Within DFT-LDA, the (0 1 0) surface of AgBi2O3F (space group P21/m) (7.1 Å slab) is found to have an electron affinity (EA) of 3.05 eV.
Within GGA-PBEsol, the (0 0 1) surface of CrAsTe (space group P213) (6.3 Å slab) is found to have an E_surf of 0.62 J m⁻².
Pt3ZnPbSb (space group Amm2) was studied in GGA-PBEsol, where its density of states N(E) averaged over approximately EF ± 0.4 eV equals 0.354 states/eV per atom, its Voigt–Reuss–Hill shear modulus equals 38.97 GPa, its E_Hill equals 106.0 GPa, its ω_max(Γ) of the simulation cell equals 202.6 cm⁻¹, its Pt3ZnSb2–Pt3ZnPb2 mixing energy (Cmcm endmembers as reference) equals 1.942 meV/atom and its Poisson's ratio (Hill) equals 0.360.
Mg_Sc in ScGaAlN3 (space group Cmc21) (substitution level 1/4) was studied in r2SCAN+D3(BJ)-ATM, where its substitutional energy equals 3.61 eV.
Within GGA-PBEsol, a (0001) film of V4Mo (film thickness ~9 Å, {111}-oriented with respect to the parent cubic axes, Ti in place of the outermost V) is found to have a net magnetization of 0.23 μB/atom.
Within r²SCAN, Cd6S5Se (space group C222) is found to have a me* of 0.14 m_e.
A neutral As vacancy (next to 4 Al) in InAl3P2As2 (space group Amm2) (32-atom cell, from the pure elements) was studied in r²SCAN, where its ΔEf equals 4.74 eV.
A sheet of InClBr2 (space group C2) (1-layer) was studied in r2SCAN+D3(BJ), where its electron affinity (EA) equals 4.00 eV.
Within r²SCAN, AgCuSn (space group F-43m) is found to have a density of states N(E) averaged over approximately EF ± 0.4 eV of 0.355 states/eV per atom.
orthorhombic europium diiodide (space group Pbca) was studied in GGA-PBEsol, where its length of lattice vector a equals 7.702 Å, its b-axis lattice constant equals 14.76 Å and its c equals 8.077 Å. Experimentally, it has a = 7.83 Å (X-ray diffraction, on the paper's own axes).
Within GGA-PBEsol, Ni_V (q = 0) in VNi3Se4 (space group P-43m) (supercell size: 32 atoms, reference: pure elements) is found to have a ΔEf of 1.53 eV.
MnMoP2 (space group P63/mmc) was studied in GGA-PBEsol, where its isotropic aggregate VS equals 4.415 km s⁻¹ and its Debye temperature derived from elastic moduli equals 618.5 K.